[r2SCAN] (0001) trigonal europium cadmium arsenide EuCd₂As₂ surface (P3̄m1, No. 164), slab thickness = 14.2 Å: total magnetic moment per atom = 1.4 Bohr magnetons per atom
[LDA] rhombohedral AlInPSb (R3m, No. 160), neutral Al-site vacancy, relative to the pure elements, supercell of 28 atoms (remark: doubtful: it includes the strain energy of another functional's geometry): formation energy = 3.2 eV
[LDA] chalcopyrite CuInTe₂: cell parameter a = 6.099 Å, lattice parameter c = 12.22 Å, D_calc = 6.337 g/cm3, mean nearest-neighbor separation = 2.583 Å, min. internuclear distance = 2.518 Å [lab value: a = 6.179, c = 12.36 Å, density = 6.1 g/cm³ (chalcopyrite)]
[SCAN] tetragonal intermetallic Ru₃IrNi₂Al₆ (P4mm, No. 99), neutral antisite Al on the Ni sublattice (site 2 of 2), relative to the pure elements, supercell of 24 atoms (remark: doubtful: it includes the strain energy of another functional's geometry): formation energy = 1.2 eV
[SevenNet-l3i5 (machine-learned potential)] orthorhombic zirconium tin oxide ZrSn₃O₈ (Fmm2, No. 42): E_f = -1.7 eV/atom
[HSE06+D3(BJ)] (101̄1) ilmenite-type NaNbO₃ surface, slab thickness = 13.4 Å: calculated smallest direct gap = 5.475 eV [lab value: bulk NaNbO3 (Pbcm): smallest direct gap = 4.45 eV (295 K, spectroscopic ellipsometry)]
[PBE] (0 0 1) orthorhombic intermetallic Ru₂Rh surface (Cmcm, No. 63), slab thickness = 10.7 Å: calculated E_gap = 0.0 eV
[LDA] trigonal ordered MoSe₀.₂₅Te₁.₇₅ (P3m1, No. 156), As substitutional on Te (site 3 of 7), 1 out of 21: calculated HOMO-LUMO energy gap ΔEHL = 0.000 eV
[r2SCAN] tetragonal Al₃As₂P (I4̄m2, No. 119), Be substitutional on Al (next to 4 As), 1 out of 15: ΔE_sub = 1.6 eV
[mBJ] monoclinic ordered Ge₀.₁₂₅Si₀.₈₇₅ (Pm, No. 6): calculated largest energy gap near the Fermi level = 0.997 eV, calculated HOMO-LUMO energy gap ΔEHL = 0.997 eV
[SevenNet-0 (machine-learned potential)] theta-Al2O3 (C2/m), neutral Li interstitial, 30-atom cell, Al-rich: formation energy = 1.8 eV
[LDA] tetragonal Si₂W (I4/mmm, No. 139), at a (001) biaxial strain of -3.6%: DOS near EF (about ±0.4 eV) = 0.158 states/eV per atom